Simulation summary

At the PET-OMat-S (machine-learned potential) level, hexagonal AuSrP (P63/mmc) (remark: without LO-TO splitting) shows a highest-frequency Γ mode without LO–TO splitting of 198 cm-1. According to HSE06, cubic VLi3Te4 (P-43m) has a calculated VBM–CBM gap of 1.8 eV. At the r2SCAN level, tetragonal ZnGeP2 (P-4m2) (+3% isotropic strain within the (001) plane) shows a calculated VBM–CBM gap of 0.2 eV. In experiments on unstrained ZnGeP2 (chalcopyrite, I-42d), the band gap is 2.2 eV (0 K, direct). According to HSE06, LuScN2 (C2/m) has a calculated VBM–CBM gap of 0.9 eV. At the DD-RSH-CAM level, LiScNiPb (F-43m) shows a calculated direct gap E_g,dir of 0.865 eV. According to BLYP+D3, stannite SnCdCu2Se4 (I-42m) has a calculated VBM–CBM gap of 0.0 eV. In experiments on SnCdCu2Se4 (I-42m), the band gap is 0.89 eV. According to r2SCAN, CdTe has a lattice constant a of 6.558 angstrom, a density ρ of 5.653 g/cm^3, an avg. NN distance r_NN of 2.840 angstrom, a smallest first-neighbour distance of tellurium of 2.840 angstrom and a maximum distance from Te to its first-shell neighbors of 2.840 angstrom. Experimentally, it has a = 6.482 Å (zincblende, 298 K) and a density of 5.87 g/cm³ (zincblende). According to HSE06, fct PtCo (-1% [001] uniaxial strain) has a density of states within about 0.2 eV of the Fermi energy of 0.383 states/eV per atom, an electron spin polarization in an energy window around E_F of -44.19 % and a maximum local spin moment of 2.360 μB. In the lab, PtCo (P4/mmm) shows an ordered moment of 1.7 μB (for Co, on a powder). At the PBEsol level, monoclinic Cu2BeBrCl3 (Cm) shows a volume of 20 A^3/atom. According to HSE06, trigonal Al3Ga3P2Sb4 (P3m1) (-0.75% [11-20] uniaxial strain) has a calculated VBM–CBM gap of 0.2 eV. At the PBEsol level, triclinic Ga4In2NP4As (P1) (+1% (100) biaxial strain, out-of-plane dimension fixed) shows a strain energy of 2.405 meV/atom and a mean biaxial stress (tension positive) of 1.856 GPa. At the PBEsol level, monoclinic Cd2ZnMgSe4 (Cm) shows a formation energy per atom of -0.7 eV atom⁻¹. At the PET-OMat-S (machine-learned potential) level, tetragonal GaMnV (I4mm) (-1.5% [001] uniaxial strain) shows a volume of 13 A^3/atom. At the HSE06 level, orthorhombic Zn4AgIr2 (Cmmm) shows a density of states within about 0.2 eV of the Fermi energy of 0.238 states/eV per atom. At the r2SCAN level, rhombohedral Ga4N2PAs (R3m) (lattice fixed to that of Al4N2PAs) shows a density of states within about 0.2 eV of the Fermi energy of 0.058 states/eV per atom. According to BLYP, tetragonal NbTaAg6S8 (P-4m2) has a hole effective mass (harmonic mean over directions) of 0.917 mₑ.